formula  symmetry  system  method  computed energy band gap [eV]  experiment
1T''-niobium ditelluride  -  uniaxial strain ∥ [010]: +2.25%  DFT (PBEsol)  0.00  unstrained NbTe2 (C2/m): band gap = 0 eV (a metal, no gap)
Mg2Ti4CN  P-3m1, #164  at the lattice parameters of Mg2Zr4CN  HSE06 hybrid DFT  0.00  -
Ti4NbW3Cu4  Pmm2, #25  -  HSE12s  0.00  -
C14H4Te12  P-1, #2  at the lattice parameters of C14H4Se12  r²SCAN+D3(BJ)  0.00  -
mercuric chloride (HgCl2)  Pnma, #62  -  HSE06+D3  4.34  optical gap = 4.45 eV (300 K, optical absorption edge)
Sr2AuAsO6  C2/m, #12  -0.75% biaxial strain parallel to (010)  r2SCAN meta-GGA  1.94  -
rhombohedral Al4C3  R-3m  +1.2% shear strain between [1-100] and [11-20]  PBEsol+D3(BJ)  1.16  unstrained Al4C3 (R-3m): band gap = 3.0 eV (approximate value)
KSbI4  C2/m, #12  +1.5% biaxial strain parallel to (100)  DFT-LDA  1.40  -
ScCu2Co  P4/mmm, #123  at the lattice parameters of ScIr2Co  vdW-DF2  0.00  -
ZrGeSi2O8  Pm, #6  -  GW (G0W0 from r²SCAN)  3.65  -
tungsten disulfide (WS2)  P-6m2, #187  under an applied pressure of 0.5 GPa  DSH  1.77  WS2 (P-6m2): optical gap = 2.02 eV (film, 1 layer, photoluminescence band centre)
NaLiNb2S4  P-3m1, #164  -  HSE06 hybrid DFT  1.11  -
18R-zinc sulfide  R3m, #160  -  B1WC  3.33  ZnS (phase not stated): band gap = 3.66 eV (300 K, direct)
indium bismuthide (InBi)  P4/nmm, #129  uniaxial strain ∥ [110]: -2%  HSE06 hybrid DFT  0.00  -
Ga3Al5N7P  P3m1, #156  -  vdW-DF2  0.00  -
In6AlAs6P  R3m, #160  -  HSE06 hybrid DFT  0.68  -